(11-20)-oriented CdZn4Se5 surface in R3m, film thickness 8.1 Å; DFT-PBEsol; calculated band gap: 1.73 eV [experiment: Cd0.2Zn0.8Se (alloy, zincblende, F-43m): band gap = 2.37 eV (film, 300 K, spectroscopic ellipsometry)]
boron nitride in P-6m2, 2D sheet, 1-layer; GLLB-SC (remark: doubtful); electron effective mass: 1.30 m0
HfNb3O8 in R-3m, neutral niobium vacancy defect (site 2 of 2), calculated in a cell of 36 atoms; WC (remark: doubtful: the average over energy may be far from the value at the Fermi level itself, and can even change the other way); density of states within about 0.4 eV of the Fermi energy: 0.416 states/eV per atom
(100)-oriented Cs3BrI2 surface in Cmmm, film thickness 6.3 Å; PBE+D3(BJ); VBM depth below vacuum: 4.64 eV
(010)-oriented Li2GaAlO4 surface in C2/m, film thickness 4.3 Å; HSE06@PBE; VBM depth below vacuum: 6.64 eV
SiGe3C2O4 in C2; PBE+D3(BJ); orientationally averaged electronic relative permittivity εr,∞: 4.650; directionally averaged long-wavelength refractive index: 2.156
GaAl2Sb2As in Imm2, (100) surface, 8.6 Å film; DFT-r2SCAN; surface energy: 0.63 J/m²
Na3LiCl4 in Pm-3m; PBE+D3(BJ); highest zone-center phonon frequency of the computed cell: 235.6 cm^-1
chromium monotelluride, (10-10) surface slab, ~10 Å thick; DFT-PBE; magnetic moment per atom: 1.85 μB per atom
(11-20)-oriented sodium bismuth sulfide surface in R-3m, film thickness 16.1 Å; DFT-r2SCAN (remark: doubtful: it includes the strain energy of another functional's geometry); surface energy: 0.49 J/m²
MgLaAuAl in F-43m, neutral antisite lanthanum on the aluminum sublattice, 32-atom cell, μi = μi(pure element); MACE-MPA-0 (machine-learned potential); formation energy: 1.06 eV
(11-20)-oriented TiNbCN surface in P3m1, film thickness 5.9 Å; DFT-PBEsol; WF: 3.71 eV